DFT results

Task: estimate the DFT-r2SCAN result for CaMgInZn<sub>3</sub> in I4/mmm, no. 139.
Answer: calculated band gap 0.00 eV

Q: What does DFT-r2SCAN give for Ba<sub>2</sub>CN<sub>2</sub>I<sub>2</sub> in C2/m, no. 12?
A: The volume is 30.1 Å³/atom.

Q: What does HSE12 give for K<sub>3</sub>ScCl<sub>6</sub> in R-3, no. 148?
A: The bulk modulus is 16 GPa.

Q: What does DFT-PBEsol give for Ni<sub>2</sub>SiO<sub>4</sub> spinel (biaxial ε<sub>∥</sub> = +1.6%, (110) plane)?
A: The volume is 9.4 Å³/atom.
When unstrained Ni2SiO4 (Fd-3m) is measured, the volume is 9.30 Å³/atom (293 K, diffraction).

Task: estimate the DFT (LDA) result for CoIn in Pm-3m.
Answer: net magnetic moment 0.08 μB/atom

Q: What does DFT-r2SCAN give for ZrVNb<sub>2</sub>N<sub>4</sub> in P3m1, no. 156 (using the ZrTaNb<sub>2</sub>N<sub>4</sub> cell parameters)?
A: The mean distance to the nearest neighbour is 2.202 Å and the mean distance from the V site to its 6 nearest neighbours is 2.156 Å.

Task: estimate the DFT-PBEsol result for TiVGe in P-62m, no. 189 (remark: without LO-TO splitting).
Answer: highest zone-center phonon frequency 332 cm-1

Task: estimate the DFT-PBEsol result for BeZn<sub>2</sub>S<sub>3</sub> in Imm2, no. 44 (P = 3 GPa).
Answer: static dielectric constant 8.3

Task: estimate the DFT-r2SCAN result for Pd<sub>4</sub>Se in P-42<sub>1</sub>c, no. 114 (+1.2% [001] uniaxial strain) (remark: without LO-TO splitting).
Answer: highest zone-center phonon frequency 219 cm-1

Q: What does SCAN give for Sr2BiNbO6 in R-3 (remark: doubtful: it includes the strain energy of another functional's geometry)?
A: The formation energy is -2.71 eV/atom.

Task: estimate the PET-OMAD-S (machine-learned potential) result for Li2PbGeS4 in I-42m (+1.2% uniaxial strain along [001]).
Answer: energy relative to the unstrained cell 0.243 meV/atom and uniaxial stress, positive in tension 0.330 GPa

Q: What does DFT (LDA) give for MgHfIrIn in F-43m?
A: The Poisson's ratio (Hill average) is 0.348.

Q: What does DFT-r2SCAN give for ScHOSe in P2<sub>1</sub>/m, no. 11 (remark: without LO-TO splitting)?
A: The highest zone-center phonon frequency is 3609 cm-1.

Task: estimate the DFT-PBEsol result for InGaAlN3 in Cmc21.
Answer: bulk modulus 172 GPa

Task: estimate the vdW-DF-C09 result for Pt<sub>5</sub>Ag in P4/mmm, no. 123.
Answer: volume 15.4 Å³/atom

Task: estimate the HSE12s result for As3PTe6 in Pm.
Answer: calculated band gap 0.30 eV

Q: What does DFT-r2SCAN give for PbCd<sub>4</sub>SeTe<sub>4</sub> in I4/mmm, no. 139?
A: The density of states within about 0.2 eV of the Fermi level is 0.295 states/eV per atom.

Task: estimate the DFT-r2SCAN result for IrAuIn2 in Fm-3m.
Answer: calculated band gap 0.00 eV

Task: estimate the DFT-HSE06 result for KNa<sub>5</sub>H<sub>4</sub>F<sub>2</sub> in Cmmm, no. 65.
Answer: calculated band gap 5.11 eV

Q: What does DFT-PBEsol give for Ti<sub>2</sub>Te in P6<sub>3</sub>/mmc, no. 194?
A: The density of states within about 0.2 eV of the Fermi level is 0.645 states/eV per atom.

Task: estimate the PBEsol+D3(BJ) result for Sn3Ge2Si in P3m1.
Answer: density of states within about 0.2 eV of the Fermi level 0.020 states/eV per atom

Task: estimate the rSCAN result for BaCu in R-3m, no. 166.
Answer: volume 36.0 Å³/atom

Q: What does DFT-PBEsol give for As2Se5 in Fdd2?
A: The lattice constant a is 11.75 Å, the lattice constant b is 29.70 Å, the lattice constant c is 5.892 Å, the density is 3.520 g/cm³ and the mean distance to the nearest neighbour is 2.380 Å.
In the lab, As2Se5 (amorphous, glass) shows a density of 4.53 g/cm³.

Task: estimate the rev-vdW-DF2 result for tetragonal YC<sub>2</sub>.
Answer: density of states within about 0.2 eV of the Fermi level 0.257 states/eV per atom and mean Fermi velocity 9.275 10⁵ m/s

Q: What does r²SCAN+rVV10 give for Zn4CsP2As in P4/mmm?
A: The mean electron effective mass is 0.22 m_e.

Q: What does MACE-MPA-0 (machine-learned potential) give for YAlO<sub>3</sub> in P6<sub>3</sub>cm, no. 185?
A: The highest zone-centre vibration of the computed cell is 826.6 cm⁻¹.

Q: What does DFT-PBEsol give for TaPd<sub>6</sub>Al in P4/mmm, no. 123?
A: The elastic constant C33 is 303.0 GPa, the elastic constant C44 is 121.4 GPa, the Poisson's ratio (Hill average) is 0.297, the longitudinal speed of sound in a polycrystal is 5.352 km/s, the transverse speed of sound in a polycrystal is 2.877 km/s and the elastic Debye temperature is 391.3 K.

Q: What does DFT-HSE06 give for CdInPSe in R3m, no. 160 (-4.5% [0001] uniaxial strain)?
A: The calculated smallest direct gap is 1.169 eV.

Q: What does DFT-PBEsol give for SrMgO<sub>2</sub> in P4/nmm, no. 129 (remark: doubtful: the cell is unstable against strain in DFT)?
A: The elastic constant C11 is -834.5 GPa, the elastic constant C12 is 1119 GPa, the elastic constant C13 is 38.25 GPa, the elastic constant C33 is 198.6 GPa and the elastic constant C44 is 46.64 GPa.

Q: What does DFT-r2SCAN give for Pb<sub>2</sub>F<sub>2</sub>ClBr in P4mm, no. 99?
A: The lowest optical phonon at the zone centre (negative if imaginary) is 39.50 cm⁻¹.

Task: estimate the DFT-PBEsol result for Mg2ZrPt4Ge in P4/mmm.
Answer: formation energy -0.73 eV/atom

Q: What does MACE-MPA-0 (machine-learned potential) give for MgIr<sub>4</sub>Zn<sub>2</sub>Ga in P4/mmm, no. 123?
A: The shear modulus (Hill average) is 88.59 GPa, the Young's modulus (Hill average) is 230.4 GPa, the elastic constant C11 is 323.0 GPa, the elastic constant C12 is 104.5 GPa, the elastic constant C13 is 149.5 GPa and the elastic constant C33 is 277.9 GPa.